{"formula": "r-BN", "sg": "R3m", "xc": "rev-vdW-DF2", "computed direct band gap [eV]": 4.712, "experiment": "BN (hexagonal (h-BN), P63/mmc): smallest direct gap = 6.4 eV (film, 300 K, photocurrent spectroscopy)"}